## CsRbLi₂Hg₂S₄ (Cmm2)
DFT-r2SCAN results
static k value: 9.5

## KCuTe (P63/mmc)
DFT-r2SCAN results
E_f: -0.71 eV atom⁻¹

## SrLaZn₂Si₂ (P3̄m1)
MS0 results
remark: doubtful: the average over energy may be far from the value at the Fermi level itself, and can even change the other way
N(E) within ~0.2 eV of EF: 0.364 states/eV per atom

## niobium monoxide (Pm3̄m), +0.5% uniaxial strain parallel to [111]
DFT-PBEsol results
N(E) within ~0.2 eV of EF: 0.375 states/eV per atom
direction-averaged Drude plasma frequency: 5.535 eV
bare in-plane plasma frequency ωp,ab: 5.537 eV
intraband plasma frequency ωp (E ∥ c): 5.532 eV
directionally averaged resistivity–mean free path product: 10.17 10⁻¹⁶ Ω m²
product of resistivity and electron mean free path in the ab plane: 10.16 10⁻¹⁶ Ω m²

## Mn₂PtSn (F4̄3m)
WC results
remark: not the ground state
N(E) within ~0.2 eV of EF: 1.546 states/eV per atom
average electron speed at the Fermi level: 1.937 10⁵ m/s
spin polarisation in the vicinity of the Fermi level: -73.55 %
largest on-site spin moment: 3.711 μB

## BaCu₂Bi₂ (P4/nmm)
LDA (VWN) results
remark: doubtful
N(E) within ~0.2 eV of EF: 0.368 states/eV per atom

## lanthanum scandate (P6̄m2), same cell size and shape as LaYO₃
DFT-HSE06 results
calculated Eg (direct): 3.273 eV
measured: unstrained LaScO3 (Pnma): band gap = 6.0 eV (onset of optical conductivity)

## BeO (F-43m)
DFT-PBEsol results
average volume per atom: 6.9 Å³ per atom
measured: BeO (P63mc): volume = 6.90 Å³/atom (diffraction)

## monoclinic WO3 (P21/c), -3% uniaxial strain along [100], other dimensions held
DFT-r2SCAN results
average nearest-neighbor distance: 1.790 Å
minimum distance from W to its nearest neighbors: 1.750 Å
longest W bond length in the first coordination shell: 2.187 Å

## Ti₄AuAsO₂ (P6̄m2)
DFT (LDA) results
calculated band gap: 0.00 eV

## TiPtNiAl (F-43m)
DFT-HSE06 results
N(E) within ~0.2 eV of EF: 0.585 states/eV per atom
average electron speed at the Fermi level: 4.093 10⁵ m/s

## SrCaPt₂Cd (Imm2)
DFT-PBEsol results
E_f: -0.74 eV atom⁻¹